Computed values

With r²SCAN, we obtain for Ca2LaNi (Cmcm) a formation enthalpy of -0.08 eV per atom.
With r²SCAN, we obtain for CsAl(SeO4)2 (P-3) an E(VB) − E(VB−1) of 0.00 eV.
With r²SCAN, we obtain for La5Tl3 (I4/mcm) a logarithmic derivative of the magnetic moment with respect to volume of 2.54 and a bulk modulus of elasticity of 41.1 GPa.
With r²SCAN+U, we obtain for Rb2SrNpO4 (P2/m) a mean Rb Bader volume of 24.7 Å^3, a mean Sr Bader volume of 17.1 Å^3, a mean Np Bader volume of 17.4 Å^3 and a mean O Bader volume of 16.5 Å^3.
With r²SCAN, we obtain for MnPd7Te2 (I4/mmm) a shortest Pd–Te distance of 2.67 Å, a shortest Mn–Pd distance of 2.76 Å and a first-neighbor distance r(Pd–Pd) of 2.76 Å.
Calculations on CaI2·6H2O (P321) with r²SCAN+rVV10 yield a shortest O–H distance of 0.97 Å, a shortest Ca–O distance of 2.41 Å and a shortest H–I distance of 2.58 Å.
Calculations on Dy3CuGeS7 (P63) with r²SCAN (remark: 4f levels left out) yield a calculated band-gap energy of 2.13 eV.
Calculations on C16H12 (P21/c) with r²SCAN+rVV10 yield an atomic volume of 9.3 Å³/atom. Measurements on it find a volume of 10.05 Å³/atom (293 K, diffraction).